formula & symmetry & case & functional & remark & result & observed \\
\hline
InGaTe$_3$ & P2$_1$/c & (001) facet, slab thickness = 22.1 Å & DFT-HSE06 & - & surface energy σ 0.25 J m-2 & - \\
PdNi$_3$N & C2/m & - & DFT-PBEsol & - & electronic density of states near the Fermi level (within about 0.4 eV) 1.234 states/eV per atom & - \\
FrBrCl$_3$ & P1 & neutral missing Cl atom (site 1 of 6), 30 atoms per supercell & DFT-r2SCAN & - & calculated maximum bandgap in the neighbourhood of the Fermi energy 1.402 eV; calculated energy gap between occupied and unoccupied states 1.402 eV & - \\
Cs2CuNbS4 & Fddd & - & DFT-r2SCAN & - & CBM effective mass 2.38 m_e & - \\
KGdPdO$_3$ & C2/m & (100) facet, slab thickness = 6.3 Å & DFT-PBEsol & - & surface energy σ 0.69 J m-2 & - \\
Ta$_3$Ru$_2$Al & P4/mmm & (110) facet, slab thickness = 8.4 Å & HSE12s+SOC & - & electronic density of states near the Fermi level (within about 0.2 eV) 0.472 states/eV per atom & - \\
PtNi$_2$Cu$_3$ & P3m1 & (11$\bar{2}$0) facet, slab thickness = 3.9 Å & DFT-HSE06 & doubtful & vacuum work function 4.36 eV & - \\
BaIn$_4$Sb$_2$ & C2/m & (010) facet, slab thickness = 7.6 Å & DFT-PBEsol & - & avg. NN distance r$_{NN}$ 2.993 angstrom; separation of the film's two opposite outermost atomic planes 5.544 angstrom; shortest interatomic distance 2.841 angstrom & - \\
RbKSb2S4 & #5 & - & DFT-HSE06 & - & volume per atom 32.3 Å³ per atom & - \\
TiCl3 & C2/c & - & rVV10 & - & net magnetic moment μ 0.25 Bohr magnetons per atom & - \\
SrCo2GeN & Cmcm & - & PET-OMat-S (machine-learned potential) & - & enthalpy of formation -0.45 eV atom⁻¹ & - \\
Ga4Se3S & C2/m & neutral Se vacancy (site 2 of 3), 32-atom cell & r2SCAN+D3(BJ) & - & average nearest-neighbor outward relaxation at the defect site -0.105 angstrom; maximum host-atom displacement 0.480 angstrom & - \\
InFeB$_2$O$_6$ & R$\bar{3}$ & In-site Hg, 1 in every 7 substituted & DFT-PBEsol & not the ground state & cell spin magnetic moment 34 μB; largest on-site spin moment 3.973 μB & - \\
Ga$_2$AlAs$_3$ & I$\bar{4}$m2 & Ga-site Si, biaxial ε$_∥$ = -1.2% on (001), doping level 1/10 & SCAN & doubtful: it includes the strain energy of another functional's geometry & substitutional energy 1.66 eV & - \\
2H-tungsten(IV) telluride & P6$_3$/mmc & W-site Sc, 1 in every 8 substituted & DFT-r2SCAN & doubtful & cell spin magnetic moment 0.344 μB; largest on-site spin moment 0.087 μB & - \\
Ti$_4$MoCo$_3$ & P4/mmm & Ti-site Sc (next to 4 Co, 4 Mo and 6 Ti), 1 in every 16 substituted & DFT-r2SCAN & - & electronic density of states near the Fermi level (within about 0.4 eV) 0.952 states/eV per atom & - \\
plutonium antimonide (PuSb) & Fm$\bar{3}$m & - & DFT-HSE06 & - & electronic density of states near the Fermi level (within about 0.2 eV) 1.361 states/eV per atom; near-E$_F$ spin polarization 88.51 %; largest on-site spin moment 4.996 μB & ordered moment 0.75 μB (single crystal, for Pu, neutron diffraction) \\
BaIrSnGe & P4/nmm & (100) facet, slab thickness = 8.4 Å & DFT-PBEsol & - & surface energy σ 0.68 J m-2 & - \\
NbW2Mo & Immm & (010) surface, 4.5 Å film & DFT-HSE06 & - & calculated energy band gap 0.00 eV & - \\
Cd$_2$HgZnS$_4$ & P$\bar{4}$m2 & neutral Zn-on-Hg antisite, 32 atoms per supercell & HSEsol & - & calculated maximum bandgap in the neighbourhood of the Fermi energy 1.717 eV; calculated energy gap between occupied and unoccupied states 1.717 eV & - \\
Pb$_4$SnS$_5$ & I4/m & - & DFT-HSE06 & - & volume per atom 26.2 Å³ per atom & - \\
YScIr & Pnma & (001) surface, 8.6 Å film & DFT-r2SCAN & - & surface energy σ 1.18 J m-2 & - \\
Ge$_2$Si$_3$C$_3$ & Pm & - & DFT-r2SCAN & - & unit cell dimension a 4.791 angstrom; b lattice parameter 3.143 angstrom; c lattice constant 6.917 angstrom & - \\
Cu2SiSe3 & Cmc21 & (100) surface, 11.5 Å film & DFT-HSE06 & - & calculated energy band gap 2.12 eV & - \\
dirhodium trioxide(II) & - & (010) facet, slab thickness = 10.3 Å & DFT-r2SCAN & - & vacuum work function 5.53 eV & - \\
Zr2PdCu3In2 & P-4m2 & Sn substituting for In, 1 in 8 & DFT-r2SCAN & - & substitutional energy 0.15 eV & - \\
Y$_4$ON & F222 & - & r2SCAN+rVV10 & doubtful: it includes the strain energy of another functional's geometry & energy relative to the composition-weighted average of Y$_2$O and Y$_2$N in their I41/amd forms -11.76 meV atom⁻¹ & - \\
BaSeP$_2$O$_8$ & C2/m & - & DFT-HSE06 & doubtful & harmonic mean of the directional hole effective masses 2.679 m_e & - \\
NaBeSb & P6$_3$/mmc & (11$\bar{2}$0) facet, slab thickness = 6.2 Å & DFT-HSE06 & - & ionization energy 4.78 eV & - \\
chalcopyrite CuAlS2 & I-42d & Ge substituting for Cu, 1 in 10 & r2SCAN+D3(BJ)-ATM & - & cell spin magnetic moment 0.997 μB; largest on-site spin moment 0.276 μB & - \\
BaPd2Au & R-3m & (10-10) surface, 4.0 Å film & DFT-r2SCAN & - & vacuum work function 3.22 eV & - \\
LiRuO$_3$ & R$\bar{3}$c & Li-site Mg, 1 in every 8 substituted & DFT (LDA) & doubtful: a missing or small moment may come from starting with too little spin, or none & electronic density of states near the Fermi level (within about 0.4 eV) 0.619 states/eV per atom & - \\